compound, space group, case, measured, method, remark, result
In4Ga2P5As, Pm, -1% biaxial strain in the (100) plane, -, GGA-PBE, -, calculated smallest valence-to-conduction band gap at the same k-point 0.338 eV
ReS2Se2W, "P-6m2, no. 187", -, -, DFT-LDA, -, volume per atom 18 Å³ per atom
ordered Si0.125Ge0.875, "P-43m, no. 215", -, -, GGA-PBE, -, frequency of the lowest Γ-point optical mode (negative values denote imaginary frequencies) 74.14 1/cm
BrCsF6, "R-3, no. 148", uniaxially strained by -1.5% along [0001], -, WC, -, calculated energy gap 4.0 eV
MgZn3Se2Te2, P3m1, +1.6% biaxial strain in the (0001) plane, -, PET-OMat-S (machine-learned potential), -, volume per atom 28 Å³ per atom
GeSi3C3Sn, P3m1, at 6 GPa, -, GFN1-xTB (tight binding), -, DOS near E_F (about ±0.2 eV) 0.121 states/eV per atom
AlTc2, "I4/mmm, no. 139", uniaxially strained by -1.5% along [001], -, optB88-vdW, -, DOS near E_F (about ±0.2 eV) 0.576 states/eV per atom; ⟨v_F⟩ 4.296 10⁵ m/s; strain energy 1.558 meV/atom; stress along the uniaxial loading direction (positive for tension) -2.263 GPa
Al7Co4Cu3, "P3m1, no. 156", uniaxially strained by +0.8% along [11-20], -, MACE-MPA-0 (machine-learned potential), -, strain energy 0.299 meV/atom; stress along the uniaxial loading direction (positive for tension) 0.898 GPa
Co3GePtSi3, "Pm, no. 6", -, -, MACE-MPA-0 (machine-learned potential), without LO-TO splitting, highest phonon wavenumber at q = 0 (without LO–TO splitting) 385 1/cm
NbO4Ti, "Cmmm, no. 65", -, -, GGA-PBEsol, -, volume per atom 11 Å³ per atom
CuNi7, "Fm-3m, no. 225", -, -, AM05, -, magnetization M 0.5 Bohr magnetons per atom
CN4Nb5, "R-3m, no. 166", -, -, GGA-PBEsol, -, volume per atom 11 Å³ per atom
B3In2Sb5, "Fmm2, no. 42", pressure: 0.5 GPa, -, r²SCAN+rVV10, -, DOS near E_F (about ±0.2 eV) 0.381 states/eV per atom
CaF6FeTl, "P-31c, no. 163", -, -, PBE+U, -, maximum atom-resolved spin moment 4.420 μB
Al5Co2MnNiPt, "Pm, no. 6", -, -, GGA-PBEsol, -, magnetization M 0.1 Bohr magnetons per atom
BiSc, "Fm-3m, no. 225", -, -, PET-OMat-S (machine-learned potential), -, bulk modulus 57 GPa
ordered Nb0.5Ta0.5Al3, "C2/m, no. 12", -, -, PET-OMat-S (machine-learned potential), -, volume per atom 16 Å³ per atom
HfNb2O9Pb3, "Cmmm, no. 65", ε_biax = +1% in the (100) plane, -, GGA-PBE, -, DOS near E_F (about ±0.4 eV) 0.309 states/eV per atom
ordered Ge0.125Si0.875, "R3m, no. 160", same cell size and shape as SnSi7, -, GGA-PBEsol, -, mean nearest-neighbor separation 2.406 Å; mean distance d_avg of the 4 nearest atoms from the Ge site 2.431 Å
NbPtS4, "P-3m1, no. 164", -, -, r²SCAN+rVV10, -, DOS near E_F (about ±0.2 eV) 0.364 states/eV per atom
MoSeTe, "P6_3mc, no. 186", -, -, TPSS, -, calculated energy gap 0.6 eV
N3VZr2, "P-3m1, no. 164", -, -, GGA-PBEsol, doubtful, volume per atom 11 Å³ per atom
ordered Ga0.5Al0.5P0.75As0.25, "Pm, no. 6", ε_biax = +1.2% in the (100) plane, -, rSCAN, -, m_h* (harmonic average over directions) 0.237 m_0; strain energy 3.599 meV/atom; mean in-plane stress σ_∥ (positive = tensile) 2.298 GPa
K2NaBiF6, P4/mmm, at 3 GPa, -, HSE06@PBE, -, calculated smallest valence-to-conduction band gap at the same k-point 4.384 eV
ordered MoSe0.75S1.25, "Cm, no. 8", ε_biax = -3.6% in the (100) plane, -, DFT-LDA, -, m_h* (harmonic average over directions) 1.119 m_0
Cl3CsCu, "P6_3/mmc, no. 194", -, Cl3CsCu (P6122): volume = 26.94 Å³/atom (diffraction), GGA-PBEsol, -, volume per atom 25 Å³ per atom
B2 CoFe, Pm-3m, -, "ordered moment = 2.9 μB (for Fe, ordered alloy, neutron diffraction and magnetometer)", GGA-PBE, -, DOS at E_F 0.734 states/eV per atom; ⟨v_F⟩ 3.410 10⁵ m/s; spin polarisation in the vicinity of the Fermi level -60.78 %; maximum atom-resolved spin moment 2.809 μB; energy difference ΔE with respect to the Imma phase -24.13 meV/atom
Sb2Se2Te, "R-3m, no. 166", ε_biax = +1% in the (0001) plane, -, HSE06 hybrid DFT, -, calculated smallest valence-to-conduction band gap at the same k-point 0.395 eV
LiLaO2, R-3m, -, -, GGA-PBEsol, without LO-TO splitting, highest phonon wavenumber at q = 0 (without LO–TO splitting) 425 1/cm
F7Fe2Tl2, "Imma, no. 74", -, -, PBE+U, -, E_f -2.4 eV atom⁻¹
Hf2NbSc, "Pmm2, no. 25", -, -, GGA-PBE, -, E_f 0.1 eV atom⁻¹
AsCd2Cl, "P3m1, no. 156", ε_biax = -2.4% in the (0001) plane, -, PET-OMAD-S+D3(BJ) (machine-learned potential), -, strain energy 9.633 meV/atom; mean in-plane stress σ_∥ (positive = tensile) -2.429 GPa